Simulation summary

We ran r2SCAN on AlMgAsSe (space group R3m) and found that its volume is 24.5 Å3/atom. We ran PBEsol on SnSr2F8 (space group C2/m) and found that its volume is 15.7 Å3/atom. When Co2S (space group Cmcm) is calculated with rev-vdW-DF2, the volume is 13.8 Å3/atom. When SnNi5Mg (space group P4/mmm) is calculated with PET-OMat-S (machine-learned potential), the volume is 13.7 Å3/atom. When Cu3Fe5 (space group R-3m) is calculated with PBEsol, the volume is 11.2 Å3/atom. When carbon dioxide (space group Cmce) (at 0.5 GPa) is calculated with rVV10, the volume is 13.4 Å3/atom. Experiment gives CO2 (Pa-3) at ambient pressure a volume of 14.82 Å³/atom (150 K, diffraction). When magnesium silicide (space group Pnma) (at 12 GPa) is calculated with PBEsol, the volume is 16.7 Å3/atom. Experimentally, Mg2Si (Fm-3m) at ambient pressure has a volume of 21.22 Å³/atom (diffraction). When C2H4N2O2 (space group P2_1/c) is calculated with r²SCAN+D3(BJ), the volume is 8.7 Å3/atom. Measurements on C2H4N2O2 (P21/c) find a volume of 8.97 Å³/atom (100 K, diffraction). We ran r2SCAN on TiTcPdAl (space group F-43m) and found that its volume is 14.4 Å3/atom. We ran LDA on Co3Pd5 (space group P4/mmm) and found that its volume is 12.8 Å3/atom. We ran r²SCAN+D3(BJ) on OCl2 (space group I41/amd) and found that its volume is 21.2 Å3/atom. We ran rev-vdW-DF2 on Ga2Sb4N3P3 (space group P3m1) and found that its volume is 20.4 Å3/atom. When Zn5Cu4 (space group I4/mmm) ((001) in-plane biaxial strain of +1%) is calculated with PET-MAD-S 1.6 (machine-learned potential) (remark: doubtful: it relaxed to a cell whose proportions differ from the given one's by over 8%), the volume is 12.7 Å3/atom. We ran PBEsol on Ga2ZnPtBa (space group I-4m2) and found that its volume is 21.3 Å3/atom. We ran r²SCAN+D3(BJ) on PICl6 (space group P-42_1m) and found that its volume is 30.3 Å3/atom. When PbN3Cl (space group P2_1/m) is calculated with PBEsol, the volume is 16.6 Å3/atom. When Rh2Y5O12 (space group C2/m) (at 4 GPa) is calculated with r2SCAN, the volume is 12.8 Å3/atom. When AlTlSrSe4 (space group P4/nbm) is calculated with PBEsol, the volume is 28.5 Å3/atom. When Mn2Fe3Co2 (space group Cm) is calculated with PBEsol, the volume is 10.7 Å3/atom. When ordered In0.8Al0.2P0.8Sb0.2 (space group Imm2) is calculated with SevenNet-l3i5 (machine-learned potential), the volume is 27.0 Å3/atom. We ran r2SCAN on face-centered cubic ruthenium and found that its volume is 13.6 Å3/atom. As measured, Ru (P63/mmc) has a volume of 13.55 Å³/atom (diffraction). When rubidium tetrafluoroaurate (space group P4/mmm) is calculated with LDA, the volume is 18.2 Å3/atom. When RbAuF4 (I4/mcm) is measured, the volume is 18.86 Å³/atom (diffraction). We ran r2SCAN on TaHfScO6 (space group P-31c) ((0001) in-plane biaxial strain of -2.25%) and found that its volume is 11.8 Å3/atom. We ran PBE+U on Cd2Rh2Eu3Ho5 (space group F-43m) and found that its volume is 28.2 Å3/atom.